DFT results

When ScVMo2 (space group P2/m) ((010) biaxial strain, ε = +1.5%) is calculated with PET-MAD-S 1.6 (machine-learned potential), the softest optical mode frequency at q = 0 (negative if unstable) is 149.6 1/cm.

We ran r2SCAN+D3(BJ) on HgBr2 (space group P42/nmc) (-2% biaxial strain in the (001) plane) and found that its strain perpendicular to the (001) plane is 3.388 %.

When β-manganese dioxide (space group P42/mnm) ((001) biaxial strain, ε = -0.5%) is calculated with PBEsol, the N(E) within ~0.2 eV of EF is 0.244 states/eV per atom, the largest atomic spin magnetic moment is 2.419 μB, the E_strain is 0.731 meV per atom and the mean in-plane stress (negative in compression) is -2.246 GPa. In experiments on unstrained MnO2 (rutile, P42/mnm), the ordered moment is 2.34 μB (for Mn, neutron scattering).

When Fe2Co3Ni3 (space group P-4m2) is calculated with PBE, the lattice parameter a is 3.559 Å, the length of lattice vector c is 6.990 Å, the density is 8.712 g/cm^3, the average nearest-neighbor distance is 2.486 Å, the shortest Ni–neighbor distance in the first coordination shell is 2.487 Å and the maximum first-shell Ni–neighbour separation r_max is 2.517 Å.

We ran PET-OMat-S+D3(BJ) (machine-learned potential) on 3R-molybdenum disulphide (space group R3m) (+2.4% uniaxial deformation along [11-20]) and found that its softest optical mode frequency at q = 0 (negative if unstable) is 279.9 1/cm.

When Al2PAs (space group R3m) is calculated with r2SCAN+D3(BJ) (remark: without LO-TO splitting), the highest Γ-point phonon frequency is 428 1/cm.

We ran PBE on Zr2SSe3 (space group P3m1) (remark: doubtful: it includes the strain energy of another functional's geometry) and found that its E_f is -1.3 eV atom⁻¹.

When Hf2Zr5N7 (space group R-3m) ((0001) biaxial strain, ε = -1.5%) is calculated with PBE, the cell volume per atom is 12 Å³/atom.

When ZrTa2Si6 (space group C222) is calculated with PET-OMat-S (machine-learned potential) (remark: without LO-TO splitting), the highest Γ-point phonon frequency is 383 1/cm.

When eta-Hf3N2 is calculated with rev-vdW-DF2, the N(E) within ~0.2 eV of EF is 0.316 states/eV per atom.

We ran r2SCAN on Bh CoPt (space group P-6m2) (remark: doubtful: it includes the strain energy of another functional's geometry) and found that its E_f is -0.1 eV atom⁻¹. In the lab, CoPt (P4/mmm) shows a formation enthalpy of -25 kJ/mol (thermochemical compilation).

When zinc-blende beryllium telluride is calculated with PBEsol, the calculated E_gap is 1.8 eV. When it is measured, the band gap is 2.7 eV (zincblende).

We ran PBE on Ti3MoN2 (space group C222) and found that its cell volume per atom is 13 Å³/atom.

When WTaSe4 (space group P-3m1) (on the lattice of WTaS4) is calculated with rVV10, the N(E) within ~0.4 eV of EF is 0.377 states/eV per atom, the Hill-averaged shear modulus GH is 49.13 GPa, the Young's modulus (Voigt–Reuss–Hill average) is 127.2 GPa, the elastic modulus C11 is 219.2 GPa, the elastic modulus C12 is 73.19 GPa and the elastic modulus C13 is 48.63 GPa.

When CaPbZr2O6 (space group Pmm2) is calculated with PBEsol, the lattice parameter a is 4.060 Å, the unit-cell parameter b is 8.157 Å, the length of lattice vector c is 4.289 Å, the density is 6.146 g/cm^3 and the average nearest-neighbor distance is 2.106 Å.

When Sr3LaTaAl3O12 (space group Amm2) (+0.8% uniaxial strain along [100]) is calculated with MACE-MPA-0 (machine-learned potential), the cell volume per atom is 12 Å³/atom.

We ran GFN1-xTB (tight binding) on a two-dimensional crystal of tungsten diselenide (biaxial strain ε∥ = +3%) (remark: without LO-TO splitting) and found that its highest Γ-point phonon frequency is 297 1/cm.

When Ga2AlN3 (space group Cm) ((100) biaxial strain, ε = +1.5%) is calculated with PBEsol, the cell volume per atom is 11 Å³/atom.

We ran PBE+SOC on Si3C2Ge (space group P3m1) and found that its cell volume per atom is 13 Å³/atom.

We ran r2SCAN+D3(BJ) on lanthanum copper oxyselenide (space group P4/nmm) ((110) biaxial strain, ε = -1%) and found that its cell volume per atom is 18 Å³/atom. Experiment gives unstrained LaCuOSe (P4/nmm) a volume of 18.19 Å³/atom (diffraction).

We ran HSE06@PBE on rock-salt strontium oxide and found that its calculated minimum vertical band gap is 5.112 eV. Experiment gives it a smallest direct gap of 5.79 eV (NaCl structure, 2 K, at X).

When La2TiRuO6 (space group P4/mmm) is calculated with SevenNet-l3i5 (machine-learned potential), the elastic modulus C44 is 23.27 GPa.

We ran PBE on BaSrZr2O6 (space group Pmm2) and found that its effective mass of electrons is 0.60 m_e.

When Co2PCl (space group P3m1) is calculated with PBEsol, the cell volume per atom is 14 Å³/atom.